Simulation summary

Within AM05, Se(Si) in C-type Lu2Si2O7 (1 in 6) is found to have a computed widest DOS gap near the Fermi level EF of 3.967 eV and a computed energy gap between occupied and unoccupied states of 3.967 eV. In the lab, undoped Lu2Si2O7 (C2/m) shows an optical gap of 7.15 eV (10 K, exciton peak in synchrotron VUV luminescence excitation).
Neutral V(Se) (next to 1 Sc and 3 Zn) in monoclinic ScInZnSe3 [P2_1/m, #11] (24-atom cell) was studied in DD-RSH-CAM, where its computed widest DOS gap near the Fermi level EF equals 1.937 eV and its computed energy gap between occupied and unoccupied states equals 1.937 eV.
Within HSE06 hybrid DFT, Bi substituting for Zr in Mg2HfZrN4 [P2/m] (1 in 4) is found to have a computed widest DOS gap near the Fermi level EF of 0.779 eV and a computed energy gap between occupied and unoccupied states of 0.000 eV.
monoclinic MnAt2 [C2/m, #12] was studied in HSE06 hybrid DFT, where its computed widest DOS gap near the Fermi level EF equals 2.766 eV, its computed energy gap between occupied and unoccupied states equals 2.766 eV and its largest local spin magnetic moment μ_spin equals 4.703 μB.
O(N) (site 2 of 4) in orthorhombic Sc5InN6 [Pmmm, #47] (1 in 12) was studied in HSE06 hybrid DFT (remark: doubtful: the k-mesh, or the interpolation on it, may be too coarse), where its computed widest DOS gap near the Fermi level EF equals 1.411 eV.
Cr substituting for Cu in delafossite LaCuO2 [R-3m] (1 in 8) was studied in PBEsol0, where its computed widest DOS gap near the Fermi level EF equals 2.793 eV, its computed energy gap between occupied and unoccupied states equals 2.793 eV and its total spin magnetic moment of the cell equals 5 μB.
A neutral Se vacancy in Rb2SeF4Br2 [I4/mmm] (36-atom cell) was studied in PBE0, where its computed widest DOS gap near the Fermi level EF equals 2.981 eV and its computed energy gap between occupied and unoccupied states equals 2.981 eV.
2H-ScCuO2 [P6_3/mmc, #194] was studied in DD-r2SCANH, where its computed widest DOS gap near the Fermi level EF equals 3.995 eV and its computed energy gap between occupied and unoccupied states equals 3.995 eV. In experiments on ScCuO2 (phase not stated), the optical gap is 3.3 eV.
Within DFT (PBEsol), neutral H(i) in trigonal Cd2Zn2SSe3 [P3m1, #156] (32-atom cell) is found to have a computed widest DOS gap near the Fermi level EF of 0.874 eV and a computed energy gap between occupied and unoccupied states of 0.000 eV.
monoclinic NaTlS3 [Cm, #8] was studied in DFT-LDA, where its computed widest DOS gap near the Fermi level EF equals 0.869 eV and its computed energy gap between occupied and unoccupied states equals 0.869 eV.
Within DFT-LDA, Se(S) (site 1 of 5) in rhombohedral Mg2Pb2SnS5 [R3m, #160] (1 in 15) is found to have a computed widest DOS gap near the Fermi level EF of 0.301 eV and a computed energy gap between occupied and unoccupied states of 0.301 eV.
Neutral V(N) (site 5 of 8) in monoclinic Sc2InAl5N8 [Pm, #6] (32-atom cell) was studied in HSE06 hybrid DFT, where its computed widest DOS gap near the Fermi level EF equals 2.477 eV and its computed energy gap between occupied and unoccupied states equals 0.000 eV.
Neutral V(Nb) (5-fold site) in triclinic LuAlNb2O8 [P1, #1] (36-atom cell) was studied in HSE06 hybrid DFT, where its computed widest DOS gap near the Fermi level EF equals 2.677 eV, its computed energy gap between occupied and unoccupied states equals 2.677 eV, its total spin magnetic moment of the cell equals 5 μB and its largest local spin magnetic moment μ_spin equals 1.399 μB.
O(Cl) in monoclinic PbN3Cl [P2_1/m, #11] (1 in 6) was studied in DFT (PBEsol), where its computed widest DOS gap near the Fermi level EF equals 2.711 eV and its computed energy gap between occupied and unoccupied states equals 0.000 eV.
Ge substituting for Si in Zn2SiO4-V [Imma] (1 in 4) was studied in r2SCAN+rVV10, where its computed widest DOS gap near the Fermi level EF equals 2.593 eV and its computed energy gap between occupied and unoccupied states equals 2.593 eV. Experiment gives undoped Zn2SiO4 (willemite, R-3) a band gap of 5.4 eV.
Neutral V(Cl) in orthorhombic CsClF2 [Pnnm, #58] (32-atom cell) was studied in HISS, where its computed widest DOS gap near the Fermi level EF equals 5.636 eV, its computed energy gap between occupied and unoccupied states equals 0.025 eV, its total spin magnetic moment of the cell equals 1 μB and its largest local spin magnetic moment μ_spin equals 0.459 μB.
Neutral Al(Ga) (site 1 of 2) in triclinic Ga4Al3As7 [P1, #1] (42-atom cell) was studied in r2SCAN meta-GGA, where its computed widest DOS gap near the Fermi level EF equals 1.731 eV and its computed energy gap between occupied and unoccupied states equals 1.731 eV.
monoclinic B24AuSi7 [Cm, #8] (close pair) was studied in HSE06 hybrid DFT (remark: doubtful: the moment doesn't fit the electron count, so bands are partly filled on this k-mesh), where its computed widest DOS gap near the Fermi level EF equals 0.724 eV, its computed energy gap between occupied and unoccupied states equals 0.000 eV, its total spin magnetic moment of the cell equals 1 μB and its largest local spin magnetic moment μ_spin equals 0.093 μB.
Te(Sb) (site 3 of 4) in orthorhombic Ga8As3Sb5 [Amm2, #38] (1 in 10) was studied in r2SCAN meta-GGA, where its computed widest DOS gap near the Fermi level EF equals 0.283 eV and its computed energy gap between occupied and unoccupied states equals 0.000 eV.
Within HSE06 hybrid DFT, Sr(Y) in rhombohedral YLuO3 [R-3, #148] (1 in 6) is found to have a computed widest DOS gap near the Fermi level EF of 5.032 eV, a computed energy gap between occupied and unoccupied states of 0.547 eV, a total spin magnetic moment of the cell of 1 μB and a largest local spin magnetic moment μ_spin of 0.312 μB.
Within DFT (PBEsol), N substituting for O (site 3 of 3) in NaPb2O6I [P21/c] (1 in 24) (remark: doubtful) is found to have a computed widest DOS gap near the Fermi level EF of 2.067 eV.
Within DD-r2SCANH, Cd(Hg) (site 2 of 2) in trigonal MgHg2ZnS4 [P3m1, #156] (5.56% Cd) (remark: doubtful: differences from other cells or methods may come from unequal k-meshes, smearings or other settings) is found to have a computed widest DOS gap near the Fermi level EF of 1.789 eV and a computed energy gap between occupied and unoccupied states of 1.789 eV.
Ba(Sr) in monoclinic SrSnS2 [Cm, #8] (25% Ba) was studied in MS2, where its computed widest DOS gap near the Fermi level EF equals 0.649 eV and its computed energy gap between occupied and unoccupied states equals 0.649 eV.
Within r2SCAN meta-GGA, Rb(Cs) in monoclinic CsLi2H3O3 [P2_1/m, #11] (1 in 4) is found to have a computed widest DOS gap near the Fermi level EF of 5.169 eV and a computed energy gap between occupied and unoccupied states of 5.169 eV.